First-principles data

At the r2SCAN meta-GGA level, 2H-GaAs shows a calculated band gap of 0.97 eV. Experimentally, GaAs (phase not stated) has a band gap of 1.5 eV (onset of fitted square-root DOS curve after zero-loss subtraction, EELS).
According to HSE06 hybrid DFT, monoclinic SrS2 in No. 15 has a calculated band gap of 2.50 eV. When SrS2 (C2/c) is measured, the band gap is 2.47 eV (nanostructure, diffuse reflectance).
According to r2SCAN meta-GGA, monoclinic Li3TaO4 in No. 13 has a formation energy from the elements of -2.72 eV/atom.
According to r2SCAN meta-GGA, orthorhombic TiP2 in No. 36 has a magnetic moment per atom of 0.00 μB per atom.
At the DFT (PBEsol) level, tetragonal NbPt5Si in No. 123 shows a V/N of 15.3 Å^3/atom.
According to r²SCAN+rVV10, tetragonal Na2PbF6 in No. 136 has an electron density-of-states effective mass of 0.95 m_e, a smallest principal value of the conduction-band effective mass tensor of 0.98 m_e, a largest principal value of the conduction-band effective mass tensor of 0.98 m_e, a CB to CB+1 separation ΔE at the CBM k-point of 0.64 eV, a hole DOS mass of 5.85 m_e and a hole effective mass in the lightest direction of 7.16 m_e.
At the vdW-DF3-opt2 level, α-GeTe in R3m shows a V/N of 27.4 Å^3/atom. Measurements on GeTe (Fm-3m) find a volume of 27.27 Å³/atom (diffraction).
At the HSE06 hybrid DFT level, tetragonal Cu2GaAlSe4 in No. 82 shows a calculated band gap of 1.83 eV. Measurements on CuAl0.5Ga0.5Se2 (alloy) find a band gap of 2.21 eV (single crystal, 10 K, from A exciton series, wavelength-modulated reflectivity).